GeSb2Se2Te2, two-dimensional (2D) nanosheet; RPBE (remark: doubtful: it includes the strain energy of another functional's geometry); enthalpy of formation -0.12 eV/atom
AgO in P42/mmc; DFT-LDA (remark: without LO-TO splitting); maximum zone-center phonon frequency (no LO-TO splitting) 511 cm⁻¹
PtFe in #123; GGA-PBE; density of states N(E) averaged over approximately E_F ± 0.2 eV 1.032 states/eV per atom; electron spin polarization in an energy window around E_F -2.50 %; maximum local spin moment 2.709 μ_B; vs measured: PtFe (chemically ordered): ordered moment = 2.8 μB (for Fe, neutron diffraction)
CdHgSeTe in R3m, +2% biaxial strain in the (0001) plane; HSE06+D3(BJ); calculated lowest direct band-gap energy E_dir 0.314 eV
ZnAl6SiN8 in Pm, -0.75% biaxial strain in the (010) plane; GGA-PBE; V/N 10.5 Å³/atom
Hg2ZnTe3 in #44, (010) biaxial strain, ε = +1.5%; r²SCAN; V/N 33.6 Å³/atom
KLuF4 in R-3m; GGA-PBE; calculated band-gap energy 6.55 eV
WMo in #65, (100) biaxial strain, ε = -2%; EAM (force field); strain energy per atom 21.56 meV/atom; mean in-plane stress σ_∥ (positive = tensile) -10.90 GPa
CoNi7Al8 in #47, +1% biaxial strain in (001), no Poisson relaxation; GGA-PBE; magnetization M 0.04 μB per atom
GaAl6BP8 in P-42m; mBJ; m_e* 0.27 m_0
TaMo2ReS8 in #156; DFT-LDA; density of states N(E) averaged over approximately E_F ± 0.4 eV 0.381 states/eV per atom; electron spin polarization in an energy window around E_F 3.09 %; maximum local spin moment 0.115 μ_B
FeMn2CSn in #123, under 2 GPa pressure; r²SCAN (remark: doubtful); V/N 13.1 Å³/atom
LaNi2P2 in #139, +2% uniaxial strain parallel to [110]; GGA-PBE; density of states N(E) averaged over approximately E_F ± 0.2 eV 0.391 states/eV per atom; strain energy per atom 2.841 meV/atom; uniaxial stress (+ tensile, − compressive) 2.936 GPa
ruthenium dioxide in #136; LAK; V/N 10.8 Å³/atom; vs measured: volume = 10.45 Å³/atom (diffraction)
Ti4CN3 in #65, -0.8% uniaxial strain parallel to [001]; GFN1-xTB (tight binding); strain energy per atom 0.502 meV/atom; uniaxial stress (+ tensile, − compressive) -2.424 GPa
TiMoSi2 in Pmm2; GGA-PBEsol; V/N 14.3 Å³/atom